First-principles data

According to BLYP, RbSbO$_3$ (Pm-3m) (remark: doubtful) has a DOS near E$_F$ (about ±0.4 eV) of 0.207 states/eV per atom. At the DFT (PBEsol) level, a beta-Si$_3$N$_4$(0001) slab (d$_{slab}$ = 4.4 Å) shows an EA of 4.60 eV. In experiments on Si3N4 (amorphous), the electron affinity is 2 eV. At the PBEsol+D3(BJ) level, the (10-10) surface of wurtzite AlN (P63mc) (5.4 Å film) shows an EA of 3.14 eV. As measured, AlN (P63mc) has an electron affinity of 1.9 eV. At the DFT (r2SCAN) level, a Nb$_5$CN$_4$(110) slab (I4/m) (d$_{slab}$ = 9.9 Å) shows a DOS near E$_F$ (about ±0.2 eV) of 0.411 states/eV per atom. According to HSE06@PBE, the (001) surface of InGaAlN3 (P21) (9.8 Å film) has a computed direct band gap of 2.807 eV. At the DFT (r2SCAN) level, a neutral Ti-site vacancy in TiTaSi$_4$ (F222) (cell size N$_{atoms}$ = 48) shows a DOS near E$_F$ (about ±0.4 eV) of 0.279 states/eV per atom. According to PET-OMat-S (machine-learned potential), Se at the As position (site 3 of 5) in ordered In$_{0.8}$Ga$_{0.2}$As (R3m) (1/20 substitution) has a substitution energy E$_{sub}$ of -0.39 eV. According to DFT (PBEsol), the (110) surface of Ti2CuAl (Pmmm) (4.6 Å film) (remark: doubtful: the cells may differ in a second way, such as a distortion that only some of them made, so their differences needn't come from the stated change) has a work function Φ of 4.61 eV. According to DFT (PBEsol), the (010) facet of baddeleyite (ZrO$_2$) (d$_{slab}$ = 5.2 Å) has an E$_{surf}$ of 2.43 J m-2. Measurements on ZrO2 (monoclinic, P21/c) find a mean surface energy of 2.9 J/m² (surface enthalpy, hydrated surface, averaged over facets, calorimetry on nanoparticles). At the GFN1-xTB (tight binding) level, Ga$_4$Al$_4$N$_2$As$_5$P (Cm) shows a cell volume per atom of 19.5 Å^3/atom. According to DFT (PBE), a slab model of the (110) surface of CuInAl (about 9 Å thick, with magnesium in place of the outermost indium) has an average nearest-neighbor distance of 2.541 Å, a vertical distance between the top and bottom atoms of 6.627 Å and a nearest-neighbour distance from a substitution site to the rest of the slab of 2.600 Å. According to DFT (PBE), neutral antisite B on the Al sublattice in FeAl$_2$B$_6$ (C2/m) (cell size N$_{atoms}$ = 27) has a DOS near E$_F$ (about ±0.4 eV) of 0.252 states/eV per atom, a spin polarization P close to the Fermi level of -22.42 %, a total magnetization of the cell of 6.26 μB and a largest single-site spin moment (m$_{max}$) of 1.979 μB. At the PET-OMAD-S (machine-learned potential) level, AgCu$_2$Sn$_2$ (C2/m) shows an incompressibility of 81 GPa. According to revTPSS, an Ag$_4$WO$_4$(001) slab (I4/mmm) (d$_{slab}$ = 7.3 Å) (remark: doubtful: it includes the strain energy of another functional's geometry) has an E$_{surf}$ of 0.54 J m-2. At the PBE0@PBE level, a beta-Ge$_3$N$_4$(0001) slab (d$_{slab}$ = 7.7 Å) shows an IP of 7.20 eV. According to DFT (PBE), Pb substituting for Ga in zinc-blende GaSb (F-43m) (1 in 16) (remark: doubtful) has a substitution energy E$_{sub}$ of 0.84 eV. At the DFT (PBEsol) level, the (110) surface of MoNiSi (F-43m) (9.8 Å film) shows an E$_{surf}$ of 1.99 J m-2. At the MACE-MPA-0 (machine-learned potential) level, SnSi3 (P1) (remark: doubtful) shows an enthalpy of mixing ΔH$_{mix}$ with respect to pure R-3 silicon and R-3 tin of 117.0 meV per atom. At the PBE+D3(BJ) level, skippenite (Bi$_2$Se$_2$Te) (R-3m) shows a lattice constant a of 4.229 Å and a cell length c of 28.84 Å. Experimentally, it has a = 4.218, c = 29.24 Å (tetradymite type). At the DFT (PBEsol) level, Si$_3$Ge$_2$Sn (Cm) shows an incompressibility of 74 GPa. According to DFT (PBEsol), a RuCuAl$_4$(11-20) slab (R-3m) (d$_{slab}$ = 4.1 Å) has an average nearest-neighbor distance of 2.440 Å, a z$_{max}$ − z$_{min}$ of the slab's atomic positions of 2.131 Å and a separation of the closest pair of atoms of 2.402 Å. According to PBE0@PBE, SiO2 (Pna21) has a computed band gap of 8.21 eV. Experimentally, SiO2 (quartz, P3121) has a band gap of 9.0 eV (approximate). According to HSE06@PBE, zircon (ZrSiO$_4$) has a computed band gap of 7.00 eV. Experimentally, it has a band gap of 7.1 eV (estimate from synchrotron-excited luminescence spectra). According to DFT (PBEsol), Ge$_2$Sc$_2$Se$_2$Te$_3$ (Cm) has a computed band gap of 0.42 eV. At the MACE-MPA-0 (machine-learned potential) level, a neutral Bi-site vacancy in NiAs-type PtBi (P6$_3$/mmc) (bismuth-rich, 48 atoms/cell) shows a formation energy of 1.96 eV. At the rVV10 level, a Hf$_2$RuNi(110) slab (Fm-3m) (d$_{slab}$ = 9.1 Å) shows a work function Φ of 4.26 eV. According to MACE-MPA-0 (machine-learned potential), a neutral Zr-site vacancy in A15 Zr$_3$Sn (zirconium-rich, 32 atoms/cell) has a formation energy of 1.83 eV. At the PW91 level, a nanosheet of MoReS$_4$ shows a DOS near E$_F$ (about ±0.4 eV) of 0.456 states/eV per atom. According to DFT (PBE), Se at the P position (site 2 of 4) in Al$_6$P$_4$AsSb (Cm) (1/12 substitution) (remark: doubtful: it includes the strain energy of another functional's geometry) has a substitution energy E$_{sub}$ of 0.79 eV. According to MACE-MPA-0 (machine-learned potential), ScInGa$_2$Al$_4$O$_{12}$ (P1) has an incompressibility of 158 GPa. At the DFT (PBEsol) level, a B$_2$NP(11-20) slab (P3m1) (d$_{slab}$ = 8.6 Å) shows an E$_{surf}$ of 0.05 J m-2. At the EAM (force field) level, α-W shows a G$_{VRH}$ of 158.5 GPa, a VRH Young's modulus of 405.9 GPa, a C11 of 514.8 GPa, a C12 of 204.8 GPa and a C44 of 160.9 GPa. Experimentally, it has a shear modulus of 160 GPa (isotropic-solid value), a Young's modulus of 411 GPa (bcc), a C11 of 501 GPa (bcc), a C12 of 203 GPa (bcc, single crystal) and a C44 of 151.4 GPa (single crystal).